At the DFT (PBEsol) level, SnGe4SiN8 (Pm) shows a bulk modulus of 180 GPa. At the EAM (force field) level, CuCoFe2 (Pmmm, orthorhombic) shows a bulk modulus of 132 GPa. At the DFT (PBEsol) level, InAuTe2 (P3m1, trigonal) shows a bulk modulus of 49 GPa. At the MACE-MPA-0+D3(BJ) (machine-learned potential) level, BiSbSe2Te (C2/m, monoclinic) shows a bulk modulus of 35 GPa. Experiment gives BiSbSe2Te (alloy, R-3m) a bulk modulus of 46.5 GPa (high-pressure X-ray diffraction). At the DFT (PBEsol) level, Sn3CuAu2 (R-3c, rhombohedral) shows a bulk modulus of 91 GPa. At the MACE-MPA-0 (machine-learned potential) level, Mo2WNb2 (I4/mmm, tetragonal) shows a bulk modulus of 273 GPa. At the DFT (LDA) level, ordered Cs0.75Rb0.25Au (Im-3m, cubic) shows a bulk modulus of 21 GPa. According to MACE-MPA-0 (machine-learned potential), PdNiGeSi (Pmn21) has a bulk modulus of 138 GPa. According to DFT (PBEsol), ordered Ga0.5Al0.5Sb0.25As0.75 (Fmm2, orthorhombic) has a bulk modulus of 66 GPa. According to MACE-MPA-0 (machine-learned potential), Ca6AsNSb2 (Fm-3m, cubic) has a bulk modulus of 50 GPa. At the PET-MAD-S 1.6 (machine-learned potential) level, ordered Ta0.5Nb0.5WSi4 (P-1, triclinic) shows a bulk modulus of 173 GPa. At the SevenNet-l3i5 (machine-learned potential) level, Mg3ZnSeS3 (Pm-3m) shows a bulk modulus of 71 GPa.